compound; space group; observed; theory; result
lanthanum iodide LaI2; I4/mmm, No. 139; volume = 35.81 Å³/atom (diffraction); DFT (PBE); atomic volume 41.5 Å^3/atom
Li2CuO2; Immm; -; DFT (PBE); bulk elastic modulus 90 GPa
magnesium indium oxide Mg3In2O6; C2/m, No. 12; -; r2SCAN meta-GGA; total magnetic moment per atom 0.00 Bohr magnetons per atom
strontium manganese fluoride SrMnF5; C2/c, No. 15; -; r2SCAN+U; "largest atomic magnetic moment 3.25 Bohr magnetons; μ_0M 0.00 T; energy advantage of parallel spin alignment over the best alternative arrangement -24 meV per magnetic atom"
chalcopyrite AgGaS2; -; density = 4.72 g/cm³ (chalcopyrite, X-ray); r2SCAN+rVV10; "density 4.73 g/cm3; crystal binding energy relative to isolated atoms 3.71 eV/atom"
lithium hafnium nitride Li2HfN2; P-3m1, No. 164; -; r2SCAN meta-GGA; "density 7.41 g/cm3; energy relative to competing phases -111 meV per atom; crystal binding energy relative to isolated atoms 5.18 eV/atom"
lithium chromium tantalum oxide LiCrTaO4; Imma, No. 74; -; HSE06 hybrid DFT; computed minimum direct band gap 1.92 eV
sodium iron oxide Na3Fe4O8; C2/m, No. 12; -; r2SCAN meta-GGA; E_f -1.67 eV/atom